| crystal | symmetry | system | theory | remark | volume per atom [Å³/atom] | measured |
|---|---|---|---|---|---|---|
| NaAu3HfTe4 | P-43m | - | DFT-PBEsol | - | 30 | - |
| L10 FeNi | - | (110) biaxial strain, ε = +0.5% | HSE03 | - | 12 | unstrained FeNi (P4/mmm): volume 11.49 Å³/atom (diffraction) |
| triclinic W₃MoS₄Se₄ | P1, No. 1 | - | rVV10 | - | 20 | - |
| rhombohedral Al₃B₂P₃As₂ | R3m, No. 160 | (0001) biaxial strain, ε = -1.5% | DFT-r2SCAN | - | 17 | - |
| rhombohedral Sn₂Pb₃Se₂Te₃ | R3m, No. 160 | - | DFT-r2SCAN | - | 32 | - |
| tetragonal NaRbS | P4/nmm, No. 129 | - | r2SCAN+D3(BJ)-ATM | - | 27 | volume 27.78 Å³/atom (diffraction) |
| monoclinic Zn₂SrF₆ | C2/m, No. 12 | (001) biaxial strain, ε = -1.2% | SevenNet-l3i5+D3(BJ) (machine-learned potential) | - | 15 | - |
| tetragonal Ga₂AgHf | P4/mmm, No. 123 | - | DFT-PBEsol | - | 17 | - |
| tetragonal AuNi₂Si | P4/mmm, No. 123 | - | DFT (LDA) | - | 12 | - |
| orthorhombic Mo₉V₂Ti | Immm, No. 71 | - | PET-MAD-S 1.6 (machine-learned potential) | - | 15 | - |
| tetragonal Au₂AgMnS₄ | I4̄2m, No. 121 | - | DFT-PBEsol | - | 20 | - |
| orthorhombic SnGaInLa | Pmmm, No. 47 | - | r2SCAN+SOC | - | 26 | - |
| cubic NbSb | P2₁3, No. 198 | - | DFT-PBEsol | - | 20 | - |
| AgCu2AsTe4 | I-42m | - | MACE-MPA-0 (machine-learned potential) | - | 29 | - |
| triclinic Ag₄S₃O₃ | P1, No. 1 | (100) biaxial strain, ε = +1% | DFT-PBEsol | - | 16 | - |
| monoclinic Ag₂CuAu₃ | C2/m, No. 12 | - | EAM (force field) | - | 16 | - |
| cubic Ge₂Si | Fm3̄m, No. 225 | - | MACE-MPA-0 (machine-learned potential) | - | 20 | - |
| orthorhombic Pt₂Ta | Cmcm, No. 63 | ε_[100] = -1.5%, uniaxial | OFR2 | - | 16 | unstrained Pt2Ta (Cmcm): volume 15.90 Å³/atom (diffraction) |
| MgPtSn | F-43m | - | WC | - | 21 | - |
| ZnO | - | (101̄0) biaxial strain, ε = -1.2% | DFT-HSE06 | - | 12 | unstrained ZnO (P63mc): volume 11.90 Å³/atom (298 K, diffraction) |
| cubic GaCo₇ | Fm3̄m, No. 225 | - | HSE12 | doubtful: the cell isn't fully relaxed | 12 | - |
| orthorhombic Ga | Cmcm, No. 63 | at 9 GPa | DFT-HSE06 | - | 16 | Ga (Cmcm) at ambient pressure: volume 18.68 Å³/atom (257 K, diffraction) |
| tetragonal AlZr₆In | P4/mmm, No. 123 | - | DFT-HSE06 | - | 22 | - |
| tetragonal InCuPd₂ | P4/mmm, No. 123 | - | HSE03 | - | 15 | - |
| rhombohedral CsIF₆ | R3̄, No. 148 | (101̄0) biaxial strain, ε = +2% | DFT (LDA) | - | 17 | - |
| cubic ZnMg₇Si₄ | P4̄3m, No. 215 | - | DFT-r2SCAN | - | 21 | - |
| hexagonal Hf₄C₂AsTe | P6̄m2, No. 187 | - | DFT-HSE06 | - | 17 | - |
| tetragonal CuSc₂Mg₂ | I4/mmm, No. 139 | - | HSE03 | - | 21 | - |
| hexagonal SnTi₄PN₂ | P6̄m2, No. 187 | - | r2SCAN+SOC | - | 13 | - |
| Lu3C2 | P-3m1 | - | PET-MAD-S 1.6 (machine-learned potential) | - | 18 | - |
| rhombohedral MgSrNBr | R3̄m, No. 166 | - | PET-MAD-S 1.6+D3(BJ) (machine-learned potential) | - | 19 | - |
| orthorhombic Ga₂PdLaSi | Imm2, No. 44 | - | PET-OMat-S (machine-learned potential) | - | 19 | - |